DFT results

We ran HSE06 hybrid DFT on cubic KBa2O6I (space group Fm-3m) and found that its computed smallest direct gap is 5.090 eV.
When hexagonal YTeH (space group P-6m2) (-1.2% uniaxial deformation along [0001]) is calculated with DD-RSH-CAM, the computed smallest direct gap is 2.154 eV.
We ran LAK on hexagonal NaAgTe (space group P63/mmc) and found that its computed smallest direct gap is 0.815 eV.
We ran DD-r2SCANH on monoclinic TaNO (space group C2/m) (biaxially strained by +2.4% in the (100) plane, cell otherwise fixed) and found that its computed smallest direct gap is 3.620 eV. Experimentally, unstrained TaNO (C2/m) has a smallest direct gap of 2.59 eV (powder, optical).